Computed values

At the WC level, antimony at the germanium position (Sb_Ge) (site 2 of 2) in Pt2Ge in P31m, trigonal (1 in 9) shows a density of electronic states g(E) within roughly 0.4 eV on either side of the Fermi level of 0.197 states/eV per atom.
At the PBE level, the (11-20) surface of CoCuSn in P63/mmc (4.2 Å film) shows a work function of 4.12 eV.
According to PBEsol, gallium at the tin position (Ga_Sn) in SnGeSiN4 in Cc, monoclinic (1 in 4) has a ΔE_sub of -0.57 eV.
At the HSE06@PBE level, a two-dimensional structure of rhombohedral indium monoselenide (3 layers) shows a theoretical lowest direct bandgap of 1.370 eV. In experiments on bulk InSe (rhombohedral, R3m), the smallest direct gap is 1.35 eV.
According to LDA, a sheet of α-PbO in P4/nmm (2 layers) has a VBM depth below vacuum of 4.66 eV.
At the PBE+D3(BJ) level, indium in I4/mmm, tetragonal shows a density of electronic states g(E) within roughly 0.2 eV on either side of the Fermi level of 0.452 states/eV per atom and a mean magnitude of the group velocity on the Fermi surface of 15.25 10⁵ m/s.
At the HSE06+D3(BJ) level, GdInN2 in R-3m, rhombohedral shows a maximum local spin moment of 6.852 μ_B.
At the optB88-vdW level, selenium at the sulfur position (Se_S) in 1T-tantalum disulfide in P-3m1, trigonal (1 in 18) shows a density of electronic states g(E) within roughly 0.4 eV on either side of the Fermi level of 0.440 states/eV per atom.
At the PBEsol level, a neutral Sb vacancy (site 3 of 3) in Al6P2AsSb3 in Pmm2 (48-atom cell) shows a mean radial displacement of the defect's first coordination shell (positive outward) of -0.322 Å and a maximum host-atom displacement of 0.686 Å.
According to r²SCAN, Li4MgHg3 in Im-3m, cubic has an aggregate shear-wave velocity VS of 1.500 km s⁻¹ and a Debye temperature from elastic wave velocities of 190.5 K.
At the PBE level, the (100) surface plane of TiNbO4 in P-42_1m, tetragonal (9.5 Å film) shows a conduction band minimum below the vacuum level of 4.64 eV.
At the PBE level, the (010) surface plane of orthorhombic molybdenum digermanide (3.5 Å film) shows a work function of 4.44 eV.
According to r²SCAN, a neutral aluminum monovacancy (V_Al) (site 1 of 4) in Au4Al5Zn3 in P-42m, tetragonal (24-atom cell, from the pure elements) (remark: doubtful: it includes the strain energy of another functional's geometry) has an E_f of 1.71 eV.
According to PBE, a neutral platinum monovacancy (V_Pt) in Pt2Al3 in P-3m1, trigonal (30-atom cell, Al-rich) has an E_f of 0.61 eV.
At the LDA level, SnGe7Si2 in R3m, rhombohedral shows a density of electronic states g(E) within roughly 0.4 eV on either side of the Fermi level of 0.072 states/eV per atom.
At the PBEsol level, the (010) surface of TiMoP2 in Imm2 (6.6 Å film) shows a theoretical energy band gap of 0.00 eV.
At the PBEsol level, the (11-20) surface plane of magnesium germanium nitride in R-3m, rhombohedral (5.9 Å film) shows a theoretical energy band gap of 0.85 eV. In experiments on MgGeN2 (Pna21), the band gap is 4.28 eV (film, optical transmittance).
According to r²SCAN, a neutral indium antisite on the selenium site (In_Se) in a sheet of In2SeS (36-atom cell) (remark: doubtful) has a total spin moment per cell of 0.500 μ_B and a maximum local spin moment of 0.034 μ_B.
According to PET-OMat-S (machine-learned potential), the (110) surface plane of RuIr in P4/mmm, tetragonal (7.6 Å film) has a surface energy per unit area of 3.09 J m⁻².
At the LDA level, PdCo3Si8 in Cmmm, orthorhombic shows a unit-cell parameter a of 7.568 Å, a unit cell dimension b of 10.88 Å and a cell length c of 3.761 Å.
At the PBEsol level, the (001) surface plane of δ′-dititanium nitride in I4_1/amd, tetragonal (11.0 Å film) shows an average nearest-neighbour interatomic distance of 2.040 Å, a slab thickness between the outermost nuclei of 9.024 Å and a shortest interatomic contact of 2.005 Å.
According to rev-vdW-DF2, a sheet of GeBi2Te4 in R3m (1 layer) (remark: doubtful) has a conduction band minimum below the vacuum level of 5.04 eV.
At the PBE level, Zn3SSeTe in P3m1, trigonal shows a V/N of 24.2 Å3/atom.
At the PET-MAD-S 1.6 (machine-learned potential) level, the (110) surface plane of YScN2 in P4/mmm, tetragonal (11.7 Å film) shows a surface energy per unit area of 1.10 J m⁻².
According to vdW-DF2, a neutral hydrogen monovacancy (V_H) in Cu4NH in P-42m, tetragonal (under +1.2% of biaxial strain in the (001) plane, 24-atom cell) (remark: doubtful: it relaxed to a cell whose proportions differ from the given one's by over 8%) has a theoretical energy of the lowest unoccupied state relative to the highest occupied state of 0.000 eV.
At the MACE-MPA-0 (machine-learned potential) level, a neutral copper antisite on the tungsten site (Cu_W) in WCu in P4/mmm, tetragonal (under -3% of biaxial strain in the (001) plane, 32-atom cell, W-rich) shows an E_f of -0.98 eV.
According to PBEsol, As substituting for Se in rock-salt PbSe in Fm-3m (1 in 16) (remark: doubtful) has a ΔE_sub of 1.26 eV.
According to PBE0@PBE, tantalum pentoxide in Cmmm, orthorhombic has a theoretical lowest direct bandgap of 5.205 eV. In experiments on Ta2O5 (Amm2), the band gap is 4.0 eV (powder, diffuse reflectance).
According to AM05, a neutral Rh vacancy in RhAl5 in Amm2 (36-atom cell, Rh-rich) (remark: doubtful: it includes the strain energy of another functional's geometry) has an E_f of 2.82 eV.
According to r2SCAN+rVV10, N substituting for C in CaC2-II in C2/c (1 in 16) (remark: doubtful: it includes the strain energy of another functional's geometry) has a ΔE_sub of -1.44 eV.
At the rev-vdW-DF2 level, 2H-gallium(II) sulfide shows a theoretical lowest direct bandgap of 1.456 eV. Experimentally, it has a smallest direct gap of 2.92 eV (modulated reflectance at room temperature).
At the PBE level, BiSb3Se2Te4 in Pm, monoclinic (remark: doubtful) shows a hole conductivity effective mass (directional harmonic mean) of 0.689 mₑ.